At the HISS level, an isolated sheet of NbS4Se2Sn2 (C2/m) (2 layers) shows a theoretical E_gap of 0.00 eV.
According to LDA, a (001)-oriented film of Rb (about 11 Å thick, with Cs for the outermost Rb) has a theoretical E_gap of 0.00 eV.
At the PBEsol level, a neutral F monovacancy (VF) (3-fold site) in AgF8GaNi2 (Cmmm) (24-atom cell) shows a total magnetic moment per cell of 7 μB and a maximum spin magnetic moment on a single atom of 1.586 μB.
At the PBEsol level, the (001) AgBaCrTe3 surface (P2_1/m) (9.5 Å film) shows a maximum spin magnetic moment on a single atom of 3.239 μB.
According to r2SCAN+D3(BJ)-ATM, Al2Ga4P3Sb3 (Pm) has a theoretical highest occupied to lowest unoccupied eigenvalue gap of 0.100 eV.
At the HSE06 level, a neutral Ir-on-Al antisite (IrAl) in Al3IrMg2 (P6_3/mmc) (36-atom cell) shows a mean density of states in a window of roughly ±0.4 eV centred on EF of 0.332 states/eV per atom.
According to HSE06, AgCsO (I4/mmm) has a unit-cell parameter a of 10.34 angstrom and a cell length c of 6.239 angstrom. In experiments on it, a = 10.243, c = 6.168 Å (diffraction).
At the optPBE-vdW level, a neutral Se vacancy (site 2 of 2) in Sc6PtP2Se3 (P-1) (36-atom cell, from the pure elements) (remark: doubtful: it includes the strain energy of another functional's geometry) shows a formation energy E_f of 4.14 eV.